Computed values

| formula | space group | system | method | remark | result | lab value |
|---|---|---|---|---|---|---|
| Bi2O2Se | I4/mmm | - | DFT (r2SCAN) | - | computed Kane energy at the minimum direct band gap 5.88 eV | - |
| Bi2TiO5 | Cmc21 | start: r²SCAN, carriers: electrons | G0W0@r2SCAN, with spin-orbit coupling where it matters, at 300 K | - | n-type DOS effective mass md* at the G₀W₀ level 0.56 m0 | - |
| Ho₃Ni₆Al₂ | Im3̄m | - | phonons alone in r2SCAN, at 300 K | - | r2SCAN electron mean free path at 300 K 5.6 nm | - |
| pyrite-type SnO2 | Pa-3 | - | r2SCAN+rVV10 | - | mass density 7.60 g/cc; energy relative to the most stable decomposition products 83 meV per atom; cohesion energy 4.92 eV atom⁻¹ | SnO2 (P42/mnm): density = 7 g/cm³ (288 to 298 K); SnO2 (tetragonal, P42/mnm): cohesive energy = 4.77 eV per atom (atomization enthalpy at 298 K, thermochemical cycle) |
| ErZn2 | Imma | - | DFT (PBEsol) | - | shear modulus 45 GPa; Young's modulus (Y) 113 GPa | - |
| BaSrMgAs₂ | Cmc2₁ | - | TASK | - | computed TASK band gap indirectness (E_dir − Eg) 0.16 eV | - |
| K₂NaAlAs₂ | Ibam | - | r2SCAN+rVV10 | - | bulk modulus 27 GPa | - |
| LiTa₃O₈ | P2₁/c | temperature: 300, mass of: Li, mass: 23.0 | Boltzmann equation in r2SCAN, with Li's mass set to 23 | - | orientation-averaged phonon thermal conductivity at 300 K from the Boltzmann transport equation using r²SCAN and a modified mass for one element 2.83 W m-1 K-1; lattice thermal conductivity along the most conductive direction at 300 K (BTE, r2SCAN, atomic mass of one element changed) 3.39 W m-1 K-1; r2SCAN BTE phonon thermal conductivity κph in the direction of poorest heat conduction at 300 K, with one element assigned a different mass 2.37 W m-1 K-1; lattice thermal conductivity anisotropy κ_max/κ_min at 300 K with one element's mass changed (BTE, r2SCAN) 1.43; direction-averaged κL at 300 K without isotope scattering (r2SCAN phonon BTE, modified atomic mass for one element) 2.84 W m-1 K-1; average phonon linewidth-to-frequency ratio at 300 K from the r2SCAN Boltzmann transport equation with the mass of one element modified 2.51 % | - |
| PaRhAl₅ | P4/mmm | - | r2SCAN, from the optical spectrum | - | Drude plasma frequency 4.02 eV | - |
| Sc₂ZrAg | Fm3̄m | - | G0W0@r2SCAN | - | inelastic lifetime τ of 2 eV electrons in the G0W0 approximation 3.12 fs; G₀W₀ IMFP for 2 eV electrons 0.8 nm; G₀W₀ IMFP for 5 eV electrons 0.4 nm; hot-hole lifetime at 2 eV (G0W0) 2.1 fs; hole IMFP at 2 eV (G0W0) 0.8 nm | - |
| Na₂ZnSiO₄ | Pc | - | DFT (r2SCAN) | - | mass density 3.39 g/cc; energy relative to the most stable decomposition products -19 meV per atom; cohesion energy 4.80 eV atom⁻¹ | density = 3.4 g/cm³ (single crystal) |
| SnSi₃ | P4̄m2 | - | DFT (r2SCAN) | - | cell volume per atom 23.4 Å³ per atom | - |
| GaSbO4 | P21/c | element: Ga | harmonic phonons in HSE06 (as a correction to r2SCAN's) | - | lowest HSE06 optical phonon frequency at Γ (negative if imaginary) 139 cm⁻¹; highest zone-centre mode wavenumber from HSE06 neglecting LO/TO splitting 820 cm⁻¹; lowest phonon frequency at cell-doubling wavevectors (HSE06, negative if imaginary) 96 cm⁻¹; wavenumber of the largest imaginary mode at the HSE06 level (written as negative, 0 if absent) 0 cm⁻¹; maximum phonon frequency (HSE06) 821 cm⁻¹; mean phonon wavenumber at the HSE06 level 411 cm⁻¹ | - |
| antiperovskite Ca₃BiN | - | - | DFT (r2SCAN) | - | mass density 4.89 g/cc; energy relative to the most stable decomposition products -124 meV per atom; cohesion energy 3.88 eV atom⁻¹ | - |
| BaTa₆O₁₆ | Amm2 | - | r2SCANh | - | computed band gap 3.58 eV | - |
| Y₄HgTe₃ | Cmmm | - | r2SCAN+rVV10, for the best-conducting or the mean polarisation | above a zero of ε1 at 1.18 eV that is too damped to count | energy ħω_pl of the lowest plasma resonance (highest-conductivity or mean polarisation) 15.19 eV | - |
| V25O32 | P1 | - | r2SCAN+U, Reuss's bound at 300 K | - | bulk modulus at 300 K (Reuss average, r2SCAN+U) 171.2 GPa | - |
| CaPrSi₃ | Cmcm | - | DFT (r2SCAN) | - | enthalpy of formation -0.61 eV atom⁻¹ | - |
| CdZn2Te3 | Imm2 | temperature: 300 | r2SCAN+rVV10 | - | maximum directional lattice thermal conductivity at 300 K from the Boltzmann transport equation with r2SCAN 7.50 W m-1 K-1; κL (avg., isotopically pure, 300 K, r2SCAN-BTE) 7.16 W m-1 K-1; four-phonon scattering fraction for heat-carrying modes at 300 K from the Boltzmann transport equation with r2SCAN 20.2 %; Λ50 at 300 K (phonon BTE, r2SCAN) 165.3 nm; κL along a at 300 K (BTE, r2SCAN) 7.50 W m-1 K-1; lattice thermal conductivity along the b axis at 300 K (BTE, r2SCAN) 6.53 W m-1 K-1 | - |
| Sb₃Te₂ | R3̄m | - | r2SCAN+rVV10 | - | plasma energy along the a direction 6.50 eV; Drude plasma frequency for E ∥ b 6.50 eV; c-axis plasma frequency 6.54 eV; largest principal value of the plasma frequency tensor 6.54 eV | - |
| Li5InS4 | P21/m | - | r2SCAN+rVV10 | - | enthalpy of formation -1.32 eV atom⁻¹ | - |
| HfVBr₆ | P3̄1m | - | r2SCAN+U | - | enthalpy of formation -1.44 eV atom⁻¹ | - |
| AgInS₂ | Pna2₁ | - | hybrid DFT (HSE06) | - | computed band gap 1.66 eV | band gap = 1.98 eV (300 K, polarized electroreflectance) |
| AlB2-type TiB₂ | P6/mmm | - | Meep, on r2SCAN | - | wire-grid PER at 193 nm 25.3 dB; wire-grid polarizer transmittance at 193 nm 28 % | - |